MnP-type NiSi [Pnma], +2.25% shear strain between [100] and [001]
functional: GGA-PBE
calculated band gap: 0.00 eV
lab value: unstrained NiSi (Pnma): band gap = 0 eV (a metal, no gap)

HfPdSi [Pnma, no. 62], under 10 GPa pressure
functional: PBE0+D3(BJ)-ATM
calculated band gap: 0.00 eV

ordered Cs0.5Rb0.5BiF4 [P2/m, no. 10]
functional: r²SCAN
calculated band gap: 5.17 eV

Ba2SnPbO6 [P4/mmm]
functional: r²SCAN
calculated band gap: 0.00 eV

Mn3Co3Ni4 [P4mm, no. 99]
functional: WC
calculated band gap: 0.00 eV

Sc3BN4 [Cmc21, no. 36]
functional: r2SCAN0
calculated band gap: 2.84 eV

tetragonal perovskite PbTiO3
functional: GGA-PBEsol
calculated band gap: 1.65 eV

In2AlNSb2 [Cm, no. 8]
functional: PW91
calculated band gap: 0.00 eV

ordered Ge0.625Si0.375 [R3m, no. 160], +1.5% biaxial strain parallel to (0001)
functional: DFT-LDA
calculated band gap: 0.22 eV

Ni2In-type Rb2S [P63/mmc, no. 194]
functional: GW (G₀W₀@LDA)
calculated band gap: 3.72 eV

ScGe2SbTe5 [P3m1], -3% biaxial strain in the (0001) plane
functional: rev-vdW-DF2
calculated band gap: 0.20 eV

Mg4Ir10CoNiB4 [P4/m, no. 83], -2.4% biaxial strain parallel to (001)
functional: GGA-PBEsol
calculated band gap: 0.00 eV

AlVTe4, sheet, +0.8% biaxial strain in its plane
functional: GGA-PBEsol
calculated band gap: 0.00 eV

GeCSi6 [Cm, no. 8], biaxially strained by -3.6% in the (100) plane, cell otherwise fixed
functional: optB88-vdW
calculated band gap: 0.00 eV

ordered W0.75Mo0.25O3 [Pmm2, no. 25]
functional: GGA-PBEsol
calculated band gap: 0.17 eV

ZrPtGe2 [Pmc21, no. 26], same cell size and shape as ZrNiGe2
functional: GGA-PBE
calculated band gap: 0.00 eV

MgZn5Se3Te3 [P3m1, no. 156]
functional: HSE06@PBE
calculated band gap: 1.55 eV

GeSSe, sheet
functional: HSE06@PBE
calculated band gap: 0.71 eV

CdAg6Cl8 [I4/mmm, no. 139], same cell size and shape as MgAg6Cl8
functional: GFN1-xTB (tight binding)
calculated band gap: 2.08 eV

ZnTe [R3m, no. 160]
functional: WC
calculated band gap: 1.21 eV
lab value: ZnTe (zincblende, F-43m): band gap = 2.3 eV

Sn2Ge3S5 [C2/m]
functional: HSE
remark: doubtful: the step to a band edge, which was taken from another method's bands, may not hold here
calculated band gap: 0.00 eV

Al4SnO8 [C2/m], +1.5% biaxial strain in the (001) plane
functional: HSE06+D3(BJ)-ATM
calculated band gap: 5.25 eV

Pb2SbTaS6 [C2/m]
functional: DFT-LDA
calculated band gap: 0.27 eV

Ba3WS6 [Fm-3m, no. 225]
functional: PW91
remark: doubtful: the gap is so narrow that the bands may be crossed or inverted
calculated band gap: 0.09 eV

PbSn4Te5 [I4/mmm, no. 139]
functional: GGA-PBE
calculated band gap: 0.22 eV

ordered Sc0.5In0.5N [Pmmn, no. 59]
functional: HSE03
calculated band gap: 2.50 eV

Ti3Al5 [Pmmm, no. 47], +2% uniaxial deformation along [100]
functional: DFT-LDA
calculated band gap: 0.00 eV

MgCd2Se2Te [P3m1, no. 156]
functional: HSE06@PBE
calculated band gap: 1.39 eV

PbV2SnO6 [Fm-3m, no. 225]
functional: DFT-LDA
calculated band gap: 0.00 eV

NbMo3S4Se4 [P3m1, no. 156]
functional: DFT-LDA
calculated band gap: 0.00 eV

ordered ScIn0.5Ga0.5Se3 [P-6m2, no. 187]
functional: SCAN
calculated band gap: 0.00 eV

ordered AlSe0.5S0.5 [P-6m2, no. 187], +0.75% biaxial strain parallel to (0001)
functional: GW (G₀W₀@PBE)
calculated band gap: 2.17 eV